DFT results

compound & symmetry & system & method & remark & volume [Å³ per atom] & experiment \\
\hline
rhombohedral As8Te9 & No. 166 & - & PBE+D3(BJ) & - & 26.1 & - \\
hexagonal HfCrN2 & No. 187 & - & DFT (r2SCAN) & doubtful & 10.5 & - \\
NbMoSe4 & Cm & +1.5% uniaxial strain along [100] & rev-vdW-DF2 & - & 21.1 & - \\
Si2CO6 & C2 & - & MACE-MPA-0 (machine-learned potential) & - & 10.7 & - \\
orthorhombic KScZr2O6 & No. 38 & - & DFT (r2SCAN) & - & 14.1 & - \\
cubic TaV3Pd2C & No. 227 & - & DFT (PBE) & - & 13.9 & - \\
rhombohedral Ni3SO6 & No. 146 & spins alternating (10-10) planes & DFT (PBE) & - & 9.6 & - \\
tetragonal Li4BaN2 & No. 141 & - & PBE+D3(BJ) & - & 14.7 & - \\
rhombohedral graphite (carbon) & - & +1% biaxial strain in the (0001) plane & DFT (LDA) & - & 8.5 & unstrained C (R-3m): volume = 8.74 Å³/atom (diffraction) \\
hexagonal NbSnSe2Te2 & No. 187 & at 3 GPa & PBE+D3(BJ) & - & 23.6 & - \\
monoclinic ZrPtS4 & No. 10 & - & DFT (LDA) & - & 18.7 & - \\
tetragonal titanium hydride & - & - & DFT (r2SCAN) & - & 7.1 & volume = 7.25 Å³/atom (diffraction) \\
titanium dioxide-II & - & +0.5% uniaxial strain along [001] & GFN1-xTB (tight binding) & - & 9.2 & unstrained TiO2 (P42/mnm): volume = 10.38 Å³/atom (diffraction) \\
monoclinic tin tetrachloride & No. 13 & - & PBE+D3(BJ) & - & 27.2 & - \\
tetragonal MoAg & No. 123 & +1.2% biaxial strain in the (001) plane & PET-OMat-S (machine-learned potential) & - & 16.6 & - \\
MgCdS2 & I-42d & - & MACE-MPA-0 (machine-learned potential) & - & 24.6 & - \\